Calculated properties

## Fe3CoAl2 (space group P-3m1)
r2SCAN results
largest atomic moment: 2.66 μB
magnetisation: 1.30 T
size of the spin polarisation at Fermi level: 48 %
lead of parallel spins over the best other order: 22.4 meV per magnetic atom

## CrLi3F6 (space group P-31c, no. 163)
r²SCAN+U results
remark: the magnetic order is undecided
largest atomic moment: 2.39 μB
magnetisation: 0.35 T
lead of parallel spins over the best other order: 0.0 meV per magnetic atom

## Na4Mn3O8 (space group F222)
r²SCAN+U results
largest atomic moment: 2.72 μB
magnetisation: 0.68 T
lead of parallel spins over the best other order: 1 meV per magnetic atom

## Rh3Gd (space group R-3m, no. 166)
r2SCAN results
largest atomic moment: 7.08 μB
magnetisation: 1.16 T
size of the spin polarisation at Fermi level: 8 %
lead of parallel spins over the best other order: 7 meV per magnetic atom

## Sc2V2O7 (space group Fd-3m)
r²SCAN+U results
largest atomic moment: 0.82 μB
magnetisation: 0.20 T

## ScMgGa (space group P4/nmm)
r2SCAN results
largest atomic moment: 0.19 μB
magnetisation: 0.07 T
size of the spin polarisation at Fermi level: 31 %
lead of parallel spins over the best other order: 20 meV per magnetic atom

## Mo4CuGd2KO16 (space group C2/c, no. 15)
r2SCAN results
remark: the magnetic order is undecided
largest atomic moment: 6.87 μB
magnetisation: 0.00 T
lead of parallel spins over the best other order: 0.0 meV per magnetic atom

## CoNiLi2O4 (space group P-1, no. 2)
r2SCAN results
largest atomic moment: 1.58 μB
magnetisation: 0.36 T
size of the spin polarisation at Fermi level: 61 %
lead of parallel spins over the best other order: 21 meV per magnetic atom

## Cu2AsO4 (space group I-42m, no. 121)
r2SCAN results
largest atomic moment: 0.39 μB
magnetisation: 0.13 T
size of the spin polarisation at Fermi level: 100 %
lead of parallel spins over the best other order: 9 meV per magnetic atom

## Cr2SeS2 (space group P1, no. 1)
r2SCAN results
largest atomic moment: 2.74 μB
magnetisation: 0.00 T
lead of parallel spins over the best other order: -11 meV per magnetic atom

## VBaS3 (space group Cmc2_1, no. 36)
r²SCAN+rVV10 results
remark: the magnetic order is undecided
largest atomic moment: 0.91 μB
magnetisation: 0.10 T
lead of parallel spins over the best other order: 0.0 meV per magnetic atom

## GaMnSr2O5 (space group P1, no. 1)
r2SCAN results
largest atomic moment: 3.17 μB
magnetisation: 0.00 T
lead of parallel spins over the best other order: -2 meV per magnetic atom
experiment: GaMnSr2O5 (Ima2): ordered moment 3.16 μB (for Mn, neutron powder diffraction)

## Pb3Gd5 (space group P6_3/mcm, no. 193)
r2SCAN results
largest atomic moment: 7.41 μB
magnetisation: 1.82 T
size of the spin polarisation at Fermi level: 80 %

## Co4Mg2YLa (space group Pmm2, no. 25)
r2SCAN results
largest atomic moment: 1.86 μB
magnetisation: 0.47 T
size of the spin polarisation at Fermi level: 9 %
lead of parallel spins over the best other order: 3 meV per magnetic atom

## Fe5NiNa3F18 (space group P321, no. 150)
r²SCAN+U results
remark: the magnetic order is undecided
largest atomic moment: 4.08 μB
magnetisation: 0.17 T
lead of parallel spins over the best other order: -21 meV per magnetic atom

## TiVO4 (space group Cm)
r²SCAN+U results
largest atomic moment: 0.76 μB
magnetisation: 0.17 T
lead of parallel spins over the best other order: 2 meV per magnetic atom

## SnPdMn (space group F-43m, no. 216)
r2SCAN results
largest atomic moment: 4.14 μB
magnetisation: 0.79 T
size of the spin polarisation at Fermi level: 28 %
lead of parallel spins over the best other order: 57.3 meV per magnetic atom

## Fe2HgSe2 (space group I4/mmm, no. 139)
PBEsol results
largest atomic moment: 1.12 μB
magnetisation: 0.00 T
size of the spin polarisation at Fermi level: 0.0 %
lead of parallel spins over the best other order: -29 meV per magnetic atom

## Ta2ZrCo3Te4 (space group P3m1, no. 156)
r²SCAN+rVV10 results
largest atomic moment: 1.04 μB
magnetisation: 0.00 T
lead of parallel spins over the best other order: -12 meV per magnetic atom

## TcNbPbKO6 (space group Ima2, no. 46)
r²SCAN+rVV10 results
remark: the magnetic order is undecided
largest atomic moment: 1.30 μB
magnetisation: 0.00 T
size of the spin polarisation at Fermi level: 0.0 %
lead of parallel spins over the best other order: 0.0 meV per magnetic atom

## InGd (space group P4/mmm, no. 123)
r2SCAN results
largest atomic moment: 7.42 μB
magnetisation: 0.00 T
size of the spin polarisation at Fermi level: 0.0 %
lead of parallel spins over the best other order: -26 meV per magnetic atom

## tetragonal FeMnAs (space group P4/nmm, no. 129)
r²SCAN+rVV10 results
largest atomic moment: 3.91 μB
magnetisation: 0.00 T
size of the spin polarisation at Fermi level: 0.0 %
lead of parallel spins over the best other order: -107 meV per magnetic atom
experiment: ordered moment 3.6 μB (for Mn, neutron diffraction)

## NaMnFeF7 (space group Cc)
r²SCAN+U results
remark: the magnetic order is undecided
largest atomic moment: 4.06 μB
magnetisation: 0.08 T
lead of parallel spins over the best other order: -50 meV per magnetic atom

## U2Sc (space group P6/mmm)
r2SCAN results
largest atomic moment: 1.28 μB
magnetisation: 0.00 T
size of the spin polarisation at Fermi level: 0.0 %
lead of parallel spins over the best other order: -38 meV per magnetic atom

## PuNi3-type ThFe3 (space group R-3m)
r2SCAN results
largest atomic moment: 2.74 μB
magnetisation: 1.16 T
size of the spin polarisation at Fermi level: 45 %
experiment: saturation moment per atom 1.03 μB (PuNi3 type, 0 K)

## NaFe4S4 (space group P1)
r²SCAN+rVV10 results
largest atomic moment: 3.07 μB
magnetisation: 0.00 T
lead of parallel spins over the best other order: -151 meV per magnetic atom

## MnNi3Na2O8 (space group C2/m, no. 12)
r2SCAN results
largest atomic moment: 2.47 μB
magnetisation: 0.37 T
lead of parallel spins over the best other order: 76 meV per magnetic atom

## TlPb2CmTe4 (space group I4/mmm, no. 139)
r2SCAN results
largest atomic moment: 6.86 μB
magnetisation: 0.00 T
lead of parallel spins over the best other order: -4 meV per magnetic atom

## FeThLa2Sb6 (space group C2, no. 5)
r2SCAN results
largest atomic moment: 2.73 μB
magnetisation: 0.00 T
size of the spin polarisation at Fermi level: 0.0 %
lead of parallel spins over the best other order: -108 meV per magnetic atom

## FeCrAs (space group P-62m, no. 189)
r2SCAN results
largest atomic moment: 3.45 μB
magnetisation: 0.31 T
size of the spin polarisation at Fermi level: 60 %
lead of parallel spins over the best other order: -109 meV per magnetic atom
experiment: ordered moment 1.38 μB (single crystal, for Cr, 2.5 K, single-crystal neutron diffraction)

## Cu2Pt3Eu (space group P6/mmm, no. 191)
r2SCAN results
largest atomic moment: 6.71 μB
magnetisation: 0.77 T
size of the spin polarisation at Fermi level: 58 %
lead of parallel spins over the best other order: 7 meV per magnetic atom

## CrVO5C (space group P-1, no. 2)
r2SCAN results
largest atomic moment: 2.40 μB
magnetisation: 0.76 T
lead of parallel spins over the best other order: 0.2 meV per magnetic atom